How well do first-principles methods describe Mg3P2 (Pn-3m)?

### Volume
| source | value | notes |
|---|---|---|
| DFT-PBEsol | 21.41 Å³/atom | calculated |
| MACE-MPA-0+D3(BJ) (machine-learned potential) | 20.75 Å³/atom | calculated |
| r²SCANh | 21.43 Å³/atom | calculated |
| DFT-r2SCAN | 21.4 Å³/atom | calculated |
| PBE+rVV10L | 21.65 Å³/atom | calculated |
| PW91 | 21.78 Å³/atom | calculated |
| MACE-MPA-0 (machine-learned potential) | 21.63 Å³/atom | calculated |
| PBE+D3 | 21.07 Å³/atom | calculated |
| DFT-PBE | 21.82 Å³/atom | calculated |
| PET-OMAD-S+D3(BJ) (machine-learned potential) | 20.56 Å³/atom | calculated |
| PET-MAD-S 1.6 (machine-learned potential) | 21.5 Å³/atom | calculated |
| r²SCAN+D3(BJ) | 21.13 Å³/atom | calculated |
| SevenNet-0 (machine-learned potential) | 22.14 Å³/atom | calculated |
| DFT (LDA) | 21.43 Å³/atom | calculated |
| experiment | 20.75 Å³/atom | diffraction |

### Lattice constant a
| source | value | notes |
|---|---|---|
| DFT-PBE | 6.02 Å | calculated |
| DFT-PBEsol | 5.982 Å | calculated |
| DFT-r2SCAN | 5.982 Å | calculated |
| experiment | 5.92 Å | diffraction |